BaSrCr2O4 (P4/mmm) was studied in r2SCAN meta-GGA, where its largest atomic moment equals 2.75 μB, its magnetisation equals 0.00 T and its lead of parallel spins over the best other order equals -273.8 meV per magnetic atom.

CeNi4Sn (F-43m) was studied in r2SCAN meta-GGA, where its largest atomic moment equals 0.30 μB, its magnetisation equals 0.11 T, its size of the spin polarisation at Fermi level equals 11 % and its lead of parallel spins over the best other order equals 7 meV per magnetic atom.

Within r2SCAN meta-GGA, OsN2F3 (C2/c) is found to have a largest atomic moment of 0.49 μB, a magnetisation of 0.00 T and a lead of parallel spins over the best other order of -11.5 meV per magnetic atom.

Within r2SCAN meta-GGA, TiTc2O6 (P-31m) is found to have a largest atomic moment of 1.32 μB, a magnetisation of 0.00 T and a lead of parallel spins over the best other order of -148 meV per magnetic atom.

Within r2SCAN meta-GGA, Cs3AgNiO3 (I4mm) is found to have a largest atomic moment of 1.23 μB, a magnetisation of 0.00 T and a lead of parallel spins over the best other order of -4 meV per magnetic atom.

LaEuIn4 (P63/mmc) was studied in r2SCAN meta-GGA, where its largest atomic moment equals 6.90 μB, its magnetisation equals 0.50 T, its size of the spin polarisation at Fermi level equals 7 % and its lead of parallel spins over the best other order equals 7 meV per magnetic atom.

LiNi3H4 (I4/mmm) was studied in r2SCAN meta-GGA (remark: the magnetic order is undecided), where its largest atomic moment equals 0.18 μB, its magnetisation equals 0.00 T, its size of the spin polarisation at Fermi level equals 0.0 % and its lead of parallel spins over the best other order equals -0.8 meV per magnetic atom.

NaCa3MnO5 (C2/m) was studied in r2SCAN+U, where its largest atomic moment equals 3.32 μB, its magnetisation equals 0.00 T and its lead of parallel spins over the best other order equals -10 meV per magnetic atom.

Sc4Os7Si6 (Im-3m) was studied in r2SCAN meta-GGA, where its largest atomic moment equals 0.13 μB, its magnetisation equals 0.04 T and its size of the spin polarisation at Fermi level equals 14 %.

Within r2SCAN+U+rVV10, CoPtI6 (R-3) is found to have a largest atomic moment of 2.57 μB, a magnetisation of 0.00 T and a lead of parallel spins over the best other order of -4 meV per magnetic atom.

Measurements on Co2TaAl (Fm-3m) find an ordered moment of 0.75 μB (for Co) and a saturation moment per atom of 0.375 μB. Co2TaAl (Fm-3m) was studied in r2SCAN meta-GGA, where its largest atomic moment equals 1.18 μB, its magnetisation equals 0.45 T, its size of the spin polarisation at Fermi level equals 100 % and its lead of parallel spins over the best other order equals 131 meV per magnetic atom.

NaLaTc2O6 (R-3) was studied in r2SCAN+rVV10, where its largest atomic moment equals 1.52 μB and its magnetisation equals 0.00 T.